Calculated properties

Calculations on Hg3UCl12 (P-31m, #162) with HSE06+D3 yield a volume per atom of 28 A^3/atom.

With GGA-PBEsol, we obtain for Th<sub>3</sub>Cu<sub>4</sub>Sn<sub>4</sub> (Immm) a volume per atom of 21 A^3/atom.

Calculations on NdMgNi<sub>2</sub> (Pmma) with r2SCAN meta-GGA yield a volume per atom of 19 A^3/atom.

Calculations on Ca3N2 (R-3c) with r2SCAN meta-GGA yield a volume per atom of 18 A^3/atom.

With r2SCAN+rVV10, we obtain for NaErMgCl<sub>6</sub> (C2) a volume per atom of 25 A^3/atom.

Calculations on K<sub>6</sub>CuBiO<sub>2</sub> (C2/m) with r2SCAN+rVV10 yield a volume per atom of 28 A^3/atom.

Calculations on ZrGa<sub>2</sub> (I4/mmm) with r2SCAN meta-GGA yield a volume per atom of 18 A^3/atom. Experiment gives ZrGa2 (Cmmm) a volume of 17.69 Å³/atom (diffraction).

With r2SCAN+rVV10, we obtain for Cd(OH)2·2H2O (C2/m) a volume per atom of 8 A^3/atom.

With r2SCAN meta-GGA, we obtain for Na<sub>2</sub>ThP<sub>2</sub> (P6<sub>3</sub>/mmc) a volume per atom of 25 A^3/atom.

With r2SCAN+rVV10, we obtain for Na4MgGe2Se6 (C2) a volume per atom of 24 A^3/atom.

Calculations on LaNiGa<sub>2</sub> (Cmmm) with r2SCAN meta-GGA yield a volume per atom of 20 A^3/atom.

With r2SCAN+rVV10, we obtain for W<sub>3</sub>Se<sub>2</sub>Br<sub>2</sub> (P-1) a volume per atom of 23 A^3/atom.

With r2SCAN+rVV10, we obtain for Na<sub>2</sub>SnS<sub>2</sub> (Pnma) a volume per atom of 24 A^3/atom.

With r2SCAN meta-GGA, we obtain for LaDySi (Pnma) a volume per atom of 28 A^3/atom.

With r2SCAN+rVV10, we obtain for Ti<sub>3</sub>Pt<sub>2</sub>Pb<sub>2</sub> (I4/mmm) (without spin polarization) a volume per atom of 20 A^3/atom.

Calculations on Ac<sub>2</sub>AsTe (R-3m) with r2SCAN meta-GGA yield a volume per atom of 36 A^3/atom.

With r2SCAN+rVV10, we obtain for SrCaMgAs2 (Cmc21) a volume per atom of 26 A^3/atom.

With r2SCAN meta-GGA, we obtain for WRe<sub>47</sub> (P-62m) a volume per atom of 15 A^3/atom.

Calculations on Cs<sub>6</sub>PdS<sub>2</sub> (P-31m) with r2SCAN+rVV10 yield a volume per atom of 45 A^3/atom.

With r2SCAN meta-GGA, we obtain for MgZr (Pm-3m) a volume per atom of 22 A^3/atom.

Calculations on Ir<sub>4</sub>Cd<sub>2</sub>B<sub>3</sub> (Amm2) with r2SCAN+rVV10 yield a volume per atom of 13 A^3/atom.

Calculations on Pr<sub>3</sub>ZnPO<sub>4</sub> (P-3m1) with r2SCAN meta-GGA yield a volume per atom of 17 A^3/atom.

Calculations on Be<sub>4</sub>Al<sub>5</sub>B<sub>11</sub>O<sub>28</sub> (P2) with r2SCAN meta-GGA yield a volume per atom of 8 A^3/atom.

Calculations on zabuyelite (Li<sub>2</sub>CO<sub>3</sub>) with rev-vdW-DF2 yield a volume per atom of 10 A^3/atom. In experiments on it, the volume is 9.74 Å³/atom (diffraction).